DFT results

formula	space group	case	functional	result	lab value
hexagonal lanthanum aluminum germanide	P6/mmm, hexagonal	-	HSE	computed bandgap energy 0.00 eV	LaAlGe (I41md): band gap 0 eV (a metal, no gap)
orthorhombic BaMg2O3	Immm, orthorhombic	8 GPa	GGA-PBEsol	low-frequency dielectric constant 14.0	-